First-principles data

Within GGA-PBEsol, rhombohedral NaN3 (under an applied pressure of 6 GPa) is found to have a volume of 12.3 Å³ per atom. Nowotny–Juza LiZnP ([111] axis strained uniaxially by -2.25%) was studied in GGA-PBEsol, where its volume equals 15.1 Å³ per atom. As measured, unstrained LiZnP (F-43m) has a volume of 16.08 Å³/atom (diffraction). hcp Mg (space group P63/mmc) was studied in GGA-PBE, where its volume equals 22.9 Å³ per atom. When it is measured, the volume is 23.24 Å³/atom (diffraction). Within GGA-PBEsol, fergusonite LaNbO4 is found to have a volume of 13.5 Å³ per atom. Experimentally, it has a volume of 13.85 Å³/atom (diffraction). beta-PbF2 was studied in GGA-PBEsol, where its volume equals 17.1 Å³ per atom. When PbF2 (Fm-3m) is measured, the volume is 17.38 Å³/atom (diffraction). GaAl2P3 (space group P3m1) was studied in GGA-PBEsol, where its volume equals 20.4 Å³ per atom. IrPdSi2 (space group P4/mmm) was studied in r2SCAN+SOC, where its volume equals 13.6 Å³ per atom. HfSiC2 (space group R3m) (+2% uniaxial strain along [0001]) was studied in GGA-PBEsol, where its volume equals 13.2 Å³ per atom.